compound	space group	system	measured	theory	result
A-type lanthanum sesquioxide	-	N$_{O}$ center (4-fold site), 1 in 18	undoped La2O3 (P-3m1): band gap = 5.4 eV	HSE	theoretical widest DOS gap near the Fermi level E$_F$ 3.694 eV; theoretical electronic gap between occupied and empty levels 0.000 eV; total magnetic moment per cell 1 μB; maximum site-projected spin moment 0.730 μB
ferroelectric lithium metaniobate	-	neutral V$_{Li}$ center, 40-atom cell	undoped LiNbO3 (R3c): band gap = 3.88 eV (UV absorption edge)	r²SCAN	theoretical widest DOS gap near the Fermi level E$_F$ 3.707 eV; theoretical electronic gap between occupied and empty levels 0.000 eV
stishovite (silicon(IV) oxide)	P4$_2$/mnm, No. 136	F$_{O}$ center, 12.5% F	undoped SiO2 (P42/mnm): optical gap = 8.75 eV (single crystal, 290 K, optical absorption threshold)	r²SCAN	theoretical widest DOS gap near the Fermi level E$_F$ 3.583 eV; theoretical electronic gap between occupied and empty levels 0.000 eV
GeSiO4	P21/c	neutral Si-on-Ge antisite, 36-atom cell	-	AM05	theoretical widest DOS gap near the Fermi level E$_F$ 2.987 eV; theoretical electronic gap between occupied and empty levels 2.987 eV
Hf3ZrO8	P-42m	neutral Zr vacancy, 48-atom cell	-	r2SCAN+rVV10	theoretical widest DOS gap near the Fermi level E$_F$ 4.131 eV; theoretical electronic gap between occupied and empty levels 4.131 eV
brizziite (sodium metaantimonate)	-	neutral V$_{Na}$ center, 40-atom cell	undoped NaSbO3 (ilmenite, R-3): band gap = 3.6 eV	GGA-PBEsol	theoretical widest DOS gap near the Fermi level E$_F$ 2.757 eV; theoretical electronic gap between occupied and empty levels 0.000 eV
zinc blende cadmium(II) selenide	F$\bar{4}$3m, No. 216	neutral O$_{i}$ center, 32-atom cell	undoped CdSe (zincblende, F-43m): band gap = 1.7 eV (300 K)	r2SCAN0	theoretical widest DOS gap near the Fermi level E$_F$ 2.419 eV; theoretical electronic gap between occupied and empty levels 2.419 eV
stannic sulfide	-	neutral S$_{Sn}$ center in a sheet, 36-atom cell	-	HSE	theoretical widest DOS gap near the Fermi level E$_F$ 2.112 eV; theoretical electronic gap between occupied and empty levels 2.112 eV
VBrCl	Cm	-	-	HSE	theoretical widest DOS gap near the Fermi level E$_F$ 3.954 eV; theoretical electronic gap between occupied and empty levels 3.954 eV; maximum site-projected spin moment 2.460 μB
Hf2GeSiO8	I-4	neutral Hf vacancy (site 1 of 2), 24-atom cell	-	GGA-PBE	theoretical widest DOS gap near the Fermi level E$_F$ 3.614 eV; theoretical electronic gap between occupied and empty levels 0.000 eV
Ge2Si	Imma	neutral Si-on-Ge antisite (next to 2 Ge and 2 Si), 30-atom cell	-	HSE	theoretical widest DOS gap near the Fermi level E$_F$ 1.009 eV; theoretical electronic gap between occupied and empty levels 1.009 eV
trigonal HgSeTe$_5$Zn$_5$	P3m1, No. 156	-	-	HSE	theoretical widest DOS gap near the Fermi level E$_F$ 0.941 eV; theoretical electronic gap between occupied and empty levels 0.941 eV